First-principles data

## Ag2TaNbO6 (R3)
r2SCAN+rVV10 results
remark: doubtful: it includes the strain energy of another functional's geometry
E$_{form}$: -2.22 eV/atom

## ordered MgS$_{0.2}$Te$_{0.8}$ (R3m, no. 160)
PBEsol results
remark: doubtful: it includes the strain energy of another functional's geometry
E$_{form}$: -0.90 eV/atom

## Ca$_2$CuFeO$_4$ (P4/mmm, no. 123)
r2SCAN results
remark: doubtful: it includes the strain energy of another functional's geometry
E$_{form}$: -2.16 eV/atom

## Si3CGe2 (I-4m2)
PET-OMat-S (machine-learned potential) results
E$_{form}$: 0.27 eV/atom

## InGa$_4$AlN$_6$ (Cm, no. 8)
PET-OMAD-S (machine-learned potential) results
E$_{form}$: -0.62 eV/atom

## KCoMnAs$_2$ (I$\bar{4}$m2, no. 119)
PBE results
remark: doubtful: it includes the strain energy of another functional's geometry
E$_{form}$: -0.37 eV/atom

## MnCo2Al (I4/mmm)
LDA results
remark: doubtful: it includes the strain energy of another functional's geometry
E$_{form}$: -0.27 eV/atom
measured: MnCo2Al (alloy, Pm-3m): formation enthalpy = -110.4 kJ/mol, or -0.2861 eV/atom (298 K, high-temperature direct synthesis calorimetry)

## NiAs-type NiTe
PBEsol results
remark: doubtful: it includes the strain energy of another functional's geometry
E$_{form}$: -0.21 eV/atom
measured: formation enthalpy = -37.6 kJ/mol (NiAs type, 298 K)

## Sn$_2$Pb$_3$Ge$_5$ (I$\bar{4}$m2, no. 119)
PBE results
remark: doubtful: it includes the strain energy of another functional's geometry
E$_{form}$: 0.19 eV/atom

## ordered ZnS$_{0.25}$Se$_{0.5}$Te$_{0.25}$ (Pm, no. 6)
PBE results
E$_{form}$: -0.63 eV/atom

## Y6ScInN8 (C2/m)
LDA results
E$_{form}$: -1.90 eV/atom

## HfPd$_4$Te$_5$Se$_5$ (P3m1, no. 156)
LAK results
remark: doubtful: it includes the strain energy of another functional's geometry
E$_{form}$: -0.29 eV/atom